Task: estimate the r2SCAN meta-GGA result for Rb4Al2InGa3 (Cm).
Answer: mean atomic volume 32 Å^3/atom

Q: What does DFT (PBEsol) give for Rb2Li2Zn2TeS3 (C2, monoclinic) (remark: doubtful: it relaxed to a cell whose proportions differ from the given one's by over 8%)?
A: The mean atomic volume is 23 Å^3/atom.

Q: What does DFT (PBEsol) give for MoRh3Al2 (P4/mmm, tetragonal)?
A: The mean atomic volume is 13 Å^3/atom.

Task: estimate the DFT (PBEsol) result for Ge8Sn4SeSTe10 (Cm, monoclinic).
Answer: mean atomic volume 27 Å^3/atom

Q: What does EAM (force field) give for Ti2Ni (Fmmm)?
A: The mean atomic volume is 15 Å^3/atom.
In experiments on Ti2Ni (Fd-3m), the volume is 14.94 Å³/atom (diffraction).

Q: What does PET-OMat-S (machine-learned potential) give for Tl4CdHgSi2Te8 (P-42m, tetragonal)?
A: The mean atomic volume is 33 Å^3/atom.

Q: What does DFT (PBEsol) give for Co4Al3Si (R3, rhombohedral)?
A: The mean atomic volume is 11 Å^3/atom.

Task: estimate the DFT (PBEsol) result for Al3GaN3P (Pm).
Answer: mean atomic volume 13 Å^3/atom